TlOs(SO₄)₂ (C2/m)
functional: r2SCAN
formation energy: -1.2 eV/atom

B20-type manganese monogermanide
functional: PBE
formation energy: -0.1 eV/atom

K₂NiO₃ (C2/m)
functional: r2SCAN
formation energy: -1.2 eV/atom

GaTcI₃Cl₄ (P2₁/m)
functional: r2SCAN+rVV10
formation energy: -0.8 eV/atom

Fe₃CoAs (R3m)
functional: r2SCAN
formation energy: 0.0 eV/atom

CsCrBr₃ (caesium chromium tribromide) (C2/c)
functional: r2SCAN+U+rVV10
formation energy: -1.5 eV/atom

CsMo₃Te₆ (P2₁/m)
functional: r2SCAN+rVV10
formation energy: -0.4 eV/atom

FeOsCl₈ (P2/c)
functional: r2SCAN+U+rVV10
formation energy: -0.7 eV/atom

Rb₂Ac₃AsS₄ (R-3m)
functional: r2SCAN+rVV10
formation energy: -2.1 eV/atom

ZnBe₂N₂ (P-3m1)
functional: PBEsol
formation energy: -0.7 eV/atom

GdVWO6 (Pc)
functional: r2SCAN
formation energy: -2.8 eV/atom

Ba₂AgTeO₆ (I4/m)
functional: r2SCAN
formation energy: -1.9 eV/atom

orthorhombic trilead tetraoxide
functional: r2SCAN+rVV10
formation energy: -1.2 eV/atom
observed: Pb3O4 (P42/mbc): formation enthalpy = -718.6 kJ/mol (298 K, Kubaschewski thermochemical tables)

ScPtGa (P-62m)
functional: r2SCAN
formation energy: -1.1 eV/atom

LaY₆Pd₃ (P6₃mc)
functional: PBE
formation energy: -0.5 eV/atom

V₃HO₃ (Pm-3m)
functional: PBE
formation energy: -1.8 eV/atom

Ti2CrC2N (P-3m1)
functional: r2SCAN
formation energy: -1.0 eV/atom

Gd3Yb3Tl2N (R3m)
functional: r2SCAN
formation energy: -0.7 eV/atom

Sr2MgUO6 (I4/m)
functional: r2SCAN
formation energy: -3.3 eV/atom

KBi₂O₄ (R32)
functional: r2SCAN+rVV10
formation energy: -1.2 eV/atom

double perovskite Ba₂NdMoO₆ (I4/m)
functional: PBE
formation energy: -2.7 eV/atom

K2PtAs2 (Cmcm)
functional: r2SCAN
formation energy: -0.6 eV/atom

CaPd₃Ge₂ (Imma)
functional: r2SCAN
formation energy: -0.7 eV/atom

La2CoCrO6 (P21/c)
functional: r2SCAN
formation energy: -2.9 eV/atom